Relaxed structures from a DFT study of interstitial Ni in GaSb (F-43m)

They can include metastable forms and reference structures, such as a clean host or a free molecule. Learned potentials proposed many of the starting structures, and made any amorphous part.

A periodic cell (Ga27NiSb27, charge -1, net moment 1 μB), relaxed in HSE06 with forces of up to 0.11 eV/Å left:
55
Lattice="9.157 0 -9.157 0 9.157 -9.157 9.157 9.157 0" pbc="T T T"
Sb 10.718 10.754 -16.792
Sb 13.835 13.758 -16.843
Sb 16.824 16.849 -16.816
Ga 12.272 9.304 -15.199
Ga 12.478 15.037 -15.003
Sb 16.855 13.759 -13.824
Sb 13.77 16.965 -13.774
Sb 10.716 7.706 -13.745
Sb 7.67 10.727 -13.732
Sb 13.718 10.968 -13.715
Sb 10.61 13.728 -13.599
Ni 13.131 13.514 -13.136
Ga 14.989 15.025 -12.488
Ga 15.206 9.31 -12.265
Ga 12.215 6.15 -12.206
Ga 9.019 9.025 -12.216
Ga 11.908 12.018 -11.918
Sb 7.453 7.414 -10.815
Sb 10.689 4.631 -10.679
Sb 13.752 7.708 -10.712
Sb 4.615 10.711 -10.673
Sb 16.801 10.756 -10.712
Sb 7.651 13.766 -10.682
Sb 10.699 16.859 -10.692
Sb 13.591 13.716 -10.608
Sb 10.496 10.436 -10.506
Ga 9.183 0.084 -9.175
Ga 6.11 3.107 -9.184
Ga 12.246 3.11 -9.173
Ga 9.149 6.185 -9.158
Ga 6.131 9.079 -9.229
Ga 3.028 6.184 -9.113
Ga 9.124 12.203 -9.118
Ga 12.212 9.033 -9.027
Sb 7.672 10.58 -7.669
Sb 13.732 10.725 -7.671
Sb 7.632 4.619 -7.633
Sb 4.567 7.709 -7.598
Sb 10.683 13.762 -7.643
Sb 10.804 7.423 -7.47
Ga 6.157 0.106 -6.157
Ga 6.21 12.195 -6.198
Ga 3.067 3.084 -6.114
Ga 9.186 3.108 -6.11
Ga 0.054 6.167 -6.129
Ga 6.112 6.152 -6.108
Ga 9.236 9.083 -6.129
Sb 4.585 4.622 -4.582
Sb 7.6 7.715 -4.568
Sb 10.678 10.711 -4.61
Ga 3.061 0.085 -3.058
Ga 0.029 3.11 -3.081
Ga 6.119 3.086 -3.061
Ga 9.118 6.195 -3.025
Ga 6.138 6.17 -0.047

A periodic cell (Ga27NiSb27, charge +2, net moment 2 μB), relaxed in HSE06:
55
Lattice="9.157 0 -9.157 0 9.157 -9.157 9.157 9.157 0" pbc="T T T"
Sb 10.691 10.689 -16.765
Sb 13.713 13.73 -16.803
Sb 16.76 16.771 -16.79
Ga 9.14 6.121 -15.261
Ga 12.191 9.139 -15.254
Ga 15.219 12.207 -15.274
Sb 16.757 13.716 -13.76
Sb 13.69 16.789 -13.815
Sb 10.666 7.615 -13.732
Sb 7.63 10.688 -13.705
Sb 13.716 10.662 -13.746
Sb 10.665 13.728 -13.732
Ga 6.135 6.094 -12.2
Ga 12.188 6.097 -12.21
Ga 9.144 9.138 -12.207
Ga 15.228 9.15 -12.208
Ga 12.162 12.169 -12.237
Ga 18.286 12.225 -12.203
Ni 12.952 16.028 -11.446
Sb 10.663 4.571 -10.686
Sb 7.618 7.627 -10.666
Sb 13.706 7.62 -10.691
Sb 4.562 10.683 -10.677
Sb 10.651 10.662 -10.683
Sb 16.766 10.667 -10.696
Sb 13.723 13.618 -10.679
Sb 7.594 13.73 -10.685
Sb 10.576 16.794 -10.706
Ga 12.187 3.06 -9.164
Ga 9.146 6.098 -9.161
Ga 15.23 6.111 -9.168
Ga 12.189 9.15 -9.171
Ga 6.088 9.165 -9.153
Ga 9.126 12.208 -9.18
Ga 9.12 0.061 -9.093
Ga 6.15 3.026 -9.088
Ga 3.042 6.101 -9.113
Sb 7.634 4.587 -7.606
Sb 4.574 7.629 -7.622
Sb 10.653 7.633 -7.647
Sb 7.608 10.688 -7.635
Sb 13.699 10.666 -7.63
Sb 10.641 13.719 -7.644
Ga 6.142 0.061 -6.117
Ga 9.143 3.046 -6.096
Ga 6.079 6.098 -6.096
Ga 12.152 6.079 -6.146
Ga 9.118 9.147 -6.123
Ga 12.195 12.227 -6.112
Sb 4.556 4.571 -4.578
Sb 7.593 7.633 -4.588
Sb 10.624 10.696 -4.617
Ga 3.002 0.09 -3.075
Ga 6.075 3.058 -3.053
Ga 9.095 6.079 -3.09

A periodic cell (Ga27NiSb27, charge +2), relaxed in HSE06:
55
Lattice="9.157 0 -9.157 0 9.157 -9.157 9.157 9.157 0" pbc="T T T"
Sb 10.689 10.696 -16.759
Sb 13.715 13.728 -16.807
Sb 16.762 16.782 -16.787
Ga 15.215 12.198 -15.283
Ga 18.294 15.271 -15.268
Ga 12.187 9.146 -15.248
Sb 16.777 13.681 -13.765
Sb 13.737 16.749 -13.82
Sb 10.662 7.611 -13.737
Sb 7.634 10.692 -13.705
Sb 13.716 10.664 -13.742
Sb 10.665 13.732 -13.733
Ga 6.163 6.123 -12.259
Ga 12.187 6.102 -12.211
Ga 9.15 9.144 -12.209
Ga 15.23 9.153 -12.206
Ga 12.162 12.178 -12.238
Ga 18.307 12.201 -12.205
Ni 12.962 16.018 -11.437
Sb 10.662 4.569 -10.691
Sb 7.622 7.629 -10.676
Sb 13.708 7.619 -10.689
Sb 4.567 10.689 -10.672
Sb 10.658 10.665 -10.683
Sb 16.751 10.687 -10.698
Sb 7.589 13.728 -10.683
Sb 13.701 13.684 -10.709
Sb 10.565 16.76 -10.661
Ga 12.183 3.063 -9.162
Ga 9.144 6.101 -9.164
Ga 15.235 6.118 -9.162
Ga 6.078 9.152 -9.163
Ga 12.191 9.153 -9.168
Ga 9.118 12.201 -9.184
Ga 9.113 0.088 -9.104
Ga 6.118 3.066 -9.117
Ga 2.983 6.138 -9.092
Sb 7.625 4.593 -7.615
Sb 4.564 7.631 -7.618
Sb 10.658 7.628 -7.647
Sb 7.605 10.674 -7.639
Sb 13.698 10.684 -7.645
Sb 10.643 13.687 -7.631
Ga 6.125 0.082 -6.117
Ga 9.139 3.061 -6.096
Ga 6.076 6.102 -6.096
Ga 12.164 6.082 -6.144
Ga 9.12 9.143 -6.122
Ga 12.192 12.204 -6.093
Sb 4.549 4.569 -4.579
Sb 7.593 7.63 -4.584
Sb 10.653 10.642 -4.591
Ga 6.076 3.063 -3.057
Ga 9.095 6.082 -3.078
Ga 3.037 0.038 -3.031

A periodic cell (Ga27NiSb27, charge +2), relaxed in DD-RSH-CAM:
55
Lattice="9.157 0 -9.157 0 9.157 -9.157 9.157 9.157 0" pbc="T T T"
Sb 10.696 10.691 -16.773
Sb 13.717 13.738 -16.804
Sb 16.762 16.773 -16.793
Ga 9.139 6.119 -15.26
Ga 15.218 12.208 -15.273
Ga 12.183 9.135 -15.249
Sb 13.718 10.669 -13.753
Sb 10.647 13.721 -13.752
Sb 16.764 13.711 -13.751
Sb 13.7 16.749 -13.818
Sb 10.668 7.615 -13.733
Sb 7.634 10.683 -13.701
Ga 12.142 12.159 -12.259
Ga 9.138 3.056 -12.193
Ga 6.151 6.138 -12.221
Ga 12.19 6.088 -12.211
Ga 9.153 9.13 -12.204
Ga 15.223 9.14 -12.215
Ni 12.939 16.012 -11.444
Sb 10.666 4.573 -10.685
Sb 7.631 7.644 -10.655
Sb 13.706 7.625 -10.696
Sb 4.585 10.695 -10.656
Sb 10.655 10.67 -10.682
Sb 16.738 10.688 -10.708
Sb 13.699 13.643 -10.713
Sb 7.594 13.734 -10.68
Sb 10.572 16.76 -10.694
Ga 12.19 3.059 -9.162
Ga 9.149 6.089 -9.162
Ga 15.229 6.11 -9.172
Ga 12.19 9.142 -9.177
Ga 9.132 12.208 -9.182
Ga 9.104 0.095 -9.109
Ga 6.126 3.049 -9.1
Ga 3.003 6.133 -9.086
Ga 6.107 9.168 -9.134
Sb 10.652 7.641 -7.65
Sb 7.628 4.595 -7.614
Sb 4.579 7.642 -7.62
Sb 7.626 10.705 -7.62
Sb 13.687 10.677 -7.637
Sb 10.654 13.697 -7.625
Ga 12.139 6.06 -6.163
Ga 6.135 0.08 -6.124
Ga 3.041 3.046 -6.085
Ga 9.126 3.03 -6.113
Ga 6.075 6.09 -6.096
Ga 9.127 9.139 -6.116
Sb 4.558 4.571 -4.577
Sb 7.593 7.636 -4.592
Sb 10.642 10.668 -4.588
Ga 6.086 3.056 -3.06
Ga 9.086 6.064 -3.103
Ga 3.047 0.083 -3.037

A periodic cell (Ga27NiSb27, charge +1, net moment 1 μB), relaxed in DD-RSH-CAM:
55
Lattice="9.157 0 -9.157 0 9.157 -9.157 9.157 9.157 0" pbc="T T T"
Sb 10.701 10.65 -16.818
Sb 13.724 13.741 -16.78
Sb 16.818 16.76 -16.819
Ga 15.26 12.209 -15.259
Ga 9.159 6.096 -15.245
Ga 12.21 9.151 -15.248
Sb 10.58 13.707 -13.774
Sb 13.765 16.888 -13.764
Sb 10.686 7.626 -13.735
Sb 7.634 10.682 -13.728
Sb 13.728 10.692 -13.729
Sb 16.779 13.741 -13.725
Ni 13.032 14.434 -13.023
Ga 6.158 6.145 -12.167
Ga 9.168 9.148 -12.22
Ga 15.247 9.151 -12.209
Ga 12.174 12.16 -12.168
Sb 10.685 4.573 -10.686
Sb 13.733 7.626 -10.687
Sb 16.818 10.649 -10.702
Sb 4.588 10.699 -10.681
Sb 10.656 10.675 -10.656
Sb 7.62 13.738 -10.677
Sb 10.714 16.764 -10.71
Sb 7.651 7.668 -10.646
Sb 13.777 13.706 -10.575
Ga 9.165 6.086 -9.164
Ga 15.246 6.096 -9.158
Ga 12.222 9.149 -9.166
Ga 9.181 18.278 -9.18
Ga 6.191 2.97 -9.121
Ga 3.046 6.115 -9.12
Ga 6.093 9.174 -9.139
Ga 9.147 12.225 -9.143
Sb 10.648 7.667 -7.652
Sb 7.631 4.595 -7.627
Sb 4.586 7.643 -7.616
Sb 7.622 10.7 -7.621
Sb 13.732 10.679 -7.632
Sb 10.68 13.736 -7.616
Ga 6.185 0.019 -6.179
Ga 9.127 2.971 -6.184
Ga 12.171 6.146 -6.157
Ga 3.06 3.055 -6.102
Ga 6.099 6.104 -6.093
Ga 9.143 9.173 -6.092
Sb 4.579 4.58 -4.577
Sb 7.62 7.644 -4.583
Sb 10.681 10.699 -4.587
Ga 0.003 3.054 -3.053
Ga 6.105 3.057 -3.055
Ga 3.051 6.097 -3.05
Ga 3.043 0.033 -3.041
Ga 9.127 6.117 -3.042
Ga 3.053 3.053 -0.003

A periodic cell (Ga27NiSb27, net moment 2 μB), relaxed in DD-RSH-CAM:
55
Lattice="9.157 0 -9.157 0 9.157 -9.157 9.157 9.157 0" pbc="T T T"
Sb 10.7 10.67 -16.799
Sb 13.734 13.729 -16.787
Sb 16.803 16.756 -16.802
Ga 9.166 12.18 -15.287
Ga 15.299 18.298 -15.294
Ga 12.218 9.155 -15.248
Ga 12.222 15.244 -15.248
Sb 10.683 7.638 -13.727
Sb 7.639 10.674 -13.743
Sb 13.741 10.694 -13.74
Sb 16.79 13.731 -13.736
Sb 10.616 13.752 -13.725
Sb 13.732 16.848 -13.733
Ni 13.009 14.46 -12.999
Ga 12.207 6.101 -12.206
Ga 9.158 9.159 -12.196
Ga 15.248 9.156 -12.216
Ga 12.227 12.227 -12.22
Ga 15.247 15.241 -12.224
Sb 10.677 4.585 -10.677
Sb 7.612 7.621 -10.698
Sb 13.728 7.637 -10.682
Sb 4.583 10.692 -10.683
Sb 10.695 10.705 -10.694
Sb 16.8 10.669 -10.701
Sb 7.616 13.734 -10.68
Sb 10.687 16.786 -10.685
Sb 13.733 13.748 -10.608
Ga 6.138 3.019 -9.158
Ga 9.151 6.117 -9.153
Ga 15.243 6.094 -9.161
Ga 6.103 9.151 -9.162
Ga 12.199 9.159 -9.156
Ga 9.166 12.219 -9.163
Ga 9.162 18.301 -9.161
Ga 3.038 6.122 -9.121
Sb 7.639 4.574 -7.635
Sb 4.585 7.638 -7.617
Sb 10.695 7.622 -7.616
Sb 7.647 10.674 -7.646
Sb 13.745 10.671 -7.636
Sb 10.685 13.732 -7.615
Ga 3.071 3.043 -6.107
Ga 0.01 6.094 -6.087
Ga 6.11 6.091 -6.106
Ga 9.165 9.151 -6.102
Ga 6.121 12.202 -6.118
Sb 4.579 4.58 -4.576
Sb 7.619 7.64 -4.583
Sb 10.684 10.692 -4.583
Ga 6.111 3.044 -3.065
Ga 0.008 3.056 -3.055
Ga 3.042 0.022 -3.041
Ga 9.122 6.125 -3.033
Ga 3.055 3.055 -0.006

A periodic cell (Ga27NiSb27, charge +4), relaxed in DD-RSH-CAM:
55
Lattice="9.157 0 -9.157 0 9.157 -9.157 9.157 9.157 0" pbc="T T T"
Sb 10.69 10.682 -16.768
Sb 13.717 13.717 -16.803
Sb 16.764 16.764 -16.786
Ga 9.142 6.123 -15.259
Ga 12.182 9.146 -15.256
Ga 15.206 12.213 -15.265
Sb 13.705 16.767 -13.851
Sb 16.771 13.695 -13.767
Sb 10.657 7.608 -13.724
Sb 7.621 10.689 -13.689
Sb 13.705 10.65 -13.742
Sb 10.642 13.713 -13.747
Ga 12.128 12.166 -12.254
Ga 9.146 3.058 -12.199
Ga 6.191 6.103 -12.225
Ga 12.185 6.112 -12.212
Ga 9.141 9.152 -12.208
Ga 15.215 9.157 -12.208
Ni 12.95 15.997 -11.488
Sb 10.663 4.561 -10.688
Sb 13.705 7.602 -10.69
Sb 10.649 10.649 -10.675
Sb 4.576 10.69 -10.65
Sb 16.759 10.659 -10.714
Sb 13.704 13.625 -10.71
Sb 7.596 13.725 -10.678
Sb 10.577 16.764 -10.697
Sb 7.616 7.628 -10.649
Ga 12.182 3.073 -9.16
Ga 9.149 6.101 -9.167
Ga 15.226 6.126 -9.159
Ga 12.192 9.162 -9.168
Ga 9.131 12.225 -9.177
Ga 9.101 0.075 -9.088
Ga 6.163 3.033 -9.1
Ga 3.023 6.115 -9.071
Ga 6.106 9.193 -9.134
Sb 10.65 7.625 -7.656
Sb 7.628 4.585 -7.609
Sb 4.584 7.636 -7.613
Sb 7.625 10.694 -7.618
Sb 13.694 10.678 -7.645
Sb 10.643 13.703 -7.623
Ga 12.129 6.073 -6.158
Ga 6.154 0.082 -6.132
Ga 9.128 3.037 -6.111
Ga 3.051 3.074 -6.1
Ga 6.081 6.105 -6.098
Ga 9.124 9.155 -6.113
Sb 4.558 4.57 -4.571
Sb 7.591 7.629 -4.589
Sb 10.645 10.681 -4.62
Ga 3.029 0.103 -3.053
Ga 9.079 6.08 -3.097
Ga 6.07 3.075 -3.044

A periodic cell (Ga27NiSb27, charge +4, net moment 2 μB), relaxed in DD-RSH-CAM:
55
Lattice="9.157 0 -9.157 0 9.157 -9.157 9.157 9.157 0" pbc="T T T"
Sb 10.699 10.7 -16.751
Sb 13.714 13.722 -16.806
Sb 16.761 16.763 -16.788
Ga 9.144 6.127 -15.263
Ga 12.182 9.147 -15.251
Ga 15.2 12.194 -15.29
Sb 13.742 16.807 -13.87
Sb 16.79 13.657 -13.805
Sb 10.662 7.605 -13.732
Sb 7.642 10.703 -13.691
Sb 13.71 10.652 -13.74
Sb 10.675 13.743 -13.713
Ga 6.213 6.056 -12.267
Ga 9.144 3.065 -12.197
Ga 12.184 6.112 -12.21
Ga 9.143 9.146 -12.212
Ga 15.222 9.158 -12.207
Ga 12.165 12.183 -12.23
Ni 12.955 16.01 -11.471
Sb 10.666 4.564 -10.69
Sb 7.612 7.611 -10.677
Sb 13.706 7.611 -10.689
Sb 4.557 10.672 -10.678
Sb 10.652 10.652 -10.682
Sb 16.758 10.667 -10.706
Sb 13.755 13.597 -10.654
Sb 7.59 13.726 -10.677
Sb 10.539 16.813 -10.657
Ga 12.184 3.069 -9.168
Ga 9.149 6.104 -9.17
Ga 15.228 6.125 -9.166
Ga 6.079 9.16 -9.165
Ga 12.19 9.157 -9.176
Ga 9.107 12.199 -9.193
Ga 9.09 0.108 -9.053
Ga 6.188 3.017 -9.05
Ga 2.975 6.081 -9.038
Sb 10.653 7.625 -7.652
Sb 7.649 4.598 -7.59
Sb 4.564 7.617 -7.625
Sb 7.595 10.663 -7.643
Sb 13.691 10.663 -7.638
Sb 10.607 13.661 -7.615
Ga 6.186 0.115 -6.15
Ga 12.156 6.089 -6.151
Ga 3.059 3.074 -6.102
Ga 9.153 3.068 -6.084
Ga 6.075 6.107 -6.092
Ga 9.106 9.138 -6.136
Sb 10.601 10.697 -4.652
Sb 4.554 4.571 -4.57
Sb 7.587 7.628 -4.583
Ga 2.966 0.131 -3.09
Ga 9.091 6.1 -3.077
Ga 6.071 3.072 -3.048

A periodic cell (Ga27NiSb27, charge +3, net moment 1 μB), relaxed in DD-RSH-CAM:
55
Lattice="9.157 0 -9.157 0 9.157 -9.157 9.157 9.157 0" pbc="T T T"
Sb 10.696 10.692 -16.755
Sb 13.713 13.725 -16.808
Sb 16.762 16.767 -16.791
Ga 9.138 6.126 -15.258
Ga 12.193 9.141 -15.252
Ga 15.213 12.211 -15.279
Sb 16.774 13.682 -13.767
Sb 13.744 16.799 -13.844
Sb 10.667 7.607 -13.731
Sb 7.643 10.691 -13.702
Sb 13.714 10.661 -13.745
Sb 10.676 13.744 -13.722
Ga 15.299 15.252 -12.258
Ga 9.142 3.063 -12.196
Ga 12.189 6.1 -12.21
Ga 9.146 9.14 -12.206
Ga 15.224 9.154 -12.212
Ga 12.17 12.19 -12.226
Ni 12.935 15.999 -11.46
Sb 10.667 4.564 -10.684
Sb 7.607 7.611 -10.682
Sb 13.705 7.615 -10.692
Sb 4.558 10.659 -10.684
Sb 10.65 10.661 -10.682
Sb 16.755 10.669 -10.705
Sb 13.742 13.616 -10.653
Sb 7.589 13.725 -10.684
Sb 10.551 16.803 -10.654
Ga 12.191 3.059 -9.168
Ga 9.142 6.105 -9.169
Ga 15.229 6.121 -9.168
Ga 6.092 9.166 -9.151
Ga 12.184 9.154 -9.174
Ga 9.118 12.213 -9.184
Ga 9.099 0.102 -9.08
Ga 6.158 3.029 -9.08
Ga 12.136 15.258 -9.098
Sb 10.65 7.625 -7.65
Sb 7.64 4.587 -7.601
Sb 4.56 7.613 -7.635
Sb 7.607 10.677 -7.634
Sb 13.692 10.668 -7.641
Sb 10.631 13.684 -7.622
Ga 6.157 0.1 -6.138
Ga 3.044 3.065 -6.098
Ga 9.152 3.064 -6.089
Ga 6.073 6.106 -6.101
Ga 12.167 6.101 -6.144
Ga 9.119 9.149 -6.122
Sb 4.559 4.565 -4.575
Sb 7.591 7.626 -4.59
Sb 10.629 10.678 -4.613
Ga 6.074 3.059 -3.051
Ga 9.097 6.102 -3.073
Ga 12.154 9.227 -3.084

A periodic cell (Ga27NiSb27, charge -2), relaxed in DD-RSH-CAM with forces of up to 0.16 eV/Å left:
55
Lattice="9.157 0 -9.157 0 9.157 -9.157 9.157 9.157 0" pbc="T T T"
Sb 13.906 13.764 -16.875
Sb 10.727 10.79 -16.78
Sb 16.828 16.888 -16.818
Ga 9.228 6.209 -15.287
Ga 12.297 9.342 -15.186
Ga 12.713 14.848 -14.81
Sb 16.872 13.776 -13.873
Sb 13.763 11.028 -13.762
Sb 13.766 17.048 -13.783
Sb 10.724 7.752 -13.732
Sb 7.695 10.73 -13.72
Sb 10.578 13.747 -13.559
Ni 13.054 13.327 -13.049
Ga 14.795 14.859 -12.683
Ga 15.196 9.351 -12.292
Ga 9.189 3.157 -12.247
Ga 12.214 6.166 -12.203
Ga 8.944 8.952 -12.188
Ga 11.802 11.923 -11.862
Sb 7.344 7.278 -10.898
Sb 10.672 4.678 -10.657
Sb 13.744 7.755 -10.722
Sb 16.79 10.798 -10.724
Sb 7.657 13.785 -10.684
Sb 10.698 16.894 -10.689
Sb 4.626 10.72 -10.647
Sb 13.518 13.703 -10.572
Sb 10.433 10.329 -10.45
Ga 6.166 9.028 -9.28
Ga 9.183 0.135 -9.179
Ga 6.091 3.149 -9.184
Ga 12.255 3.151 -9.173
Ga 3.027 6.221 -9.1
Ga 9.144 6.303 -9.149
Ga 9.142 12.209 -9.133
Ga 12.185 8.97 -8.964
Sb 7.731 10.52 -7.72
Sb 13.721 10.732 -7.697
Sb 7.646 4.651 -7.649
Sb 4.578 7.743 -7.595
Sb 10.682 13.785 -7.645
Sb 10.9 7.29 -7.37
Ga 6.297 12.142 -6.273
Ga 6.156 0.157 -6.159
Ga 9.298 9.027 -6.167
Ga 3.064 3.088 -6.119
Ga 9.183 3.147 -6.094
Ga 6.117 6.164 -6.11
Sb 4.587 4.63 -4.58
Sb 7.601 7.752 -4.581
Sb 10.653 10.724 -4.621
Ga 3.057 0.135 -3.058
Ga 6.126 3.087 -3.057
Ga 9.106 6.234 -3.022
Ga 6.149 6.215 -0.072

A periodic cell (Ga27NiSb27, charge -1, net moment 1 μB), relaxed in DD-RSH-CAM with forces of up to 0.25 eV/Å left:
55
Lattice="9.157 0 -9.157 0 9.157 -9.157 9.157 9.157 0" pbc="T T T"
Ga 12.213 12.227 -18.287
Sb 10.674 10.699 -16.787
Sb 16.782 16.816 -16.79
Sb 13.741 13.75 -16.738
Ga 9.147 6.127 -15.27
Ga 12.194 9.168 -15.267
Sb 10.673 7.654 -13.727
Sb 7.622 10.704 -13.72
Sb 13.72 10.702 -13.722
Sb 10.683 13.739 -13.715
Sb 16.795 13.749 -13.736
Sb 13.731 16.81 -13.724
Ni 13.591 13.611 -13.584
Ga 9.166 3.076 -12.199
Ga 6.11 6.108 -12.204
Ga 12.208 6.144 -12.193
Ga 9.125 9.147 -12.207
Ga 15.26 9.182 -12.199
Ga 12.103 12.095 -12.147
Sb 10.695 4.604 -10.664
Sb 7.617 7.637 -10.659
Sb 13.737 7.669 -10.66
Sb 4.575 10.714 -10.669
Sb 16.791 10.716 -10.678
Sb 13.695 13.725 -10.7
Sb 7.626 13.776 -10.673
Sb 10.668 16.816 -10.688
Sb 10.59 10.64 -10.59
Ga 9.145 0.017 -9.16
Ga 6.095 3.071 -9.164
Ga 6.088 9.169 -9.15
Ga 12.184 15.277 -9.177
Ga 9.154 6.107 -9.138
Ga 15.248 6.108 -9.144
Ga 12.214 9.168 -9.124
Ga 9.126 12.241 -9.136
Sb 7.62 4.595 -7.614
Sb 4.565 7.644 -7.635
Sb 10.666 7.663 -7.615
Sb 7.654 10.681 -7.65
Sb 13.736 10.713 -7.613
Sb 10.68 13.764 -7.628
Ga 6.104 0.011 -6.101
Ga 3.05 3.087 -6.099
Ga 9.151 3.053 -6.098
Ga 6.099 6.138 -6.095
Ga 12.186 6.123 -6.1
Ga 9.156 9.185 -6.088
Ga 6.123 12.168 -6.099
Sb 4.575 4.615 -4.562
Sb 7.633 7.665 -4.569
Sb 10.694 10.713 -4.57
Ga 9.147 6.112 -3.054
Ga 3.049 0.018 -3.04
Ga 6.101 3.078 -3.039

A periodic cell (Ga27NiSb27, charge -1, net moment 1 μB), relaxed in DD-RSH-CAM with forces of up to 0.14 eV/Å left:
55
Lattice="9.157 0 -9.157 0 9.157 -9.157 9.157 9.157 0" pbc="T T T"
Sb 10.676 10.727 -16.783
Sb 13.754 13.748 -16.789
Sb 16.794 16.809 -16.78
Ga 12.191 15.228 -15.274
Ga 9.167 6.127 -15.238
Ga 12.218 9.226 -15.229
Sb 16.79 13.73 -13.763
Sb 10.679 7.688 -13.722
Sb 7.618 10.687 -13.719
Sb 13.721 10.81 -13.72
Sb 10.675 13.727 -13.695
Sb 13.711 16.796 -13.736
Ni 13.609 13.661 -13.632
Ga 9.162 3.075 -12.219
Ga 12.202 6.144 -12.201
Ga 9.105 9.13 -12.18
Ga 15.242 9.227 -12.215
Ga 15.215 15.187 -12.227
Ga 12.09 12.102 -12.081
Sb 10.682 4.604 -10.68
Sb 7.572 7.58 -10.712
Sb 13.728 7.686 -10.683
Sb 4.587 10.689 -10.669
Sb 16.789 10.726 -10.672
Sb 7.625 13.771 -10.684
Sb 10.681 16.816 -10.662
Sb 13.684 13.723 -10.649
Sb 10.546 10.609 -10.549
Ga 12.219 3.078 -9.158
Ga 9.141 6.114 -9.157
Ga 15.257 6.145 -9.16
Ga 6.13 9.149 -9.166
Ga 9.152 0.038 -9.146
Ga 6.088 3.069 -9.134
Ga 3.057 6.136 -9.125
Ga 12.188 9.146 -9.114
Ga 9.142 12.255 -9.128
Sb 7.714 10.648 -7.688
Sb 7.619 4.603 -7.614
Sb 10.674 7.625 -7.609
Sb 4.575 7.694 -7.61
Sb 13.727 10.683 -7.615
Sb 10.687 13.771 -7.61
Ga 6.146 12.154 -6.172
Ga 6.096 0.004 -6.091
Ga 3.053 3.064 -6.091
Ga 9.142 3.071 -6.083
Ga 6.098 6.146 -6.093
Ga 9.175 9.156 -6.105
Sb 4.573 4.61 -4.569
Sb 7.622 7.68 -4.564
Sb 10.685 10.688 -4.569
Ga 3.054 0.017 -3.042
Ga 6.098 3.068 -3.042
Ga 9.158 6.144 -3.042

A periodic cell (Ga27NiSb27, charge +2, net moment 2 μB), relaxed in DD-RSH-CAM:
55
Lattice="9.157 0 -9.157 0 9.157 -9.157 9.157 9.157 0" pbc="T T T"
Sb 10.695 10.699 -16.754
Sb 13.714 13.729 -16.807
Sb 16.761 16.776 -16.792
Ga 12.193 9.136 -15.253
Ga 15.214 12.2 -15.28
Ga 18.294 15.277 -15.26
Ga 9.152 12.217 -15.245
Sb 16.771 13.692 -13.771
Sb 13.737 16.807 -13.84
Sb 10.666 7.615 -13.732
Sb 7.643 10.698 -13.703
Sb 13.714 10.666 -13.743
Sb 10.678 13.748 -13.721
Ga 15.295 15.24 -12.253
Ga 9.136 3.061 -12.198
Ga 12.188 6.096 -12.211
Ga 9.145 9.136 -12.206
Ga 15.226 9.148 -12.21
Ga 12.173 12.183 -12.224
Ni 12.962 16.033 -11.434
Sb 10.665 4.571 -10.684
Sb 7.606 7.617 -10.684
Sb 13.706 7.62 -10.691
Sb 4.552 10.664 -10.688
Sb 10.653 10.666 -10.684
Sb 16.759 10.672 -10.7
Sb 13.746 13.624 -10.651
Sb 7.59 13.728 -10.685
Sb 10.556 16.808 -10.661
Ga 12.19 3.054 -9.168
Ga 9.142 6.101 -9.168
Ga 15.231 6.113 -9.168
Ga 12.187 9.148 -9.172
Ga 6.087 9.158 -9.155
Ga 9.117 12.201 -9.184
Ga 9.107 0.09 -9.082
Ga 6.161 3.021 -9.077
Ga 12.144 15.243 -9.102
Sb 7.64 4.594 -7.601
Sb 4.558 7.618 -7.635
Sb 10.652 7.631 -7.649
Sb 7.603 10.679 -7.638
Sb 13.696 10.672 -7.638
Sb 10.627 13.693 -7.627
Ga 6.156 0.089 -6.133
Ga 3.041 3.061 -6.104
Ga 6.073 6.1 -6.1
Ga 12.168 6.093 -6.143
Ga 9.115 9.14 -6.125
Sb 4.557 4.57 -4.576
Sb 7.592 7.63 -4.588
Sb 10.62 10.691 -4.62
Ga 6.072 3.052 -3.051
Ga 9.098 6.092 -3.073
Ga 12.144 9.224 -3.094
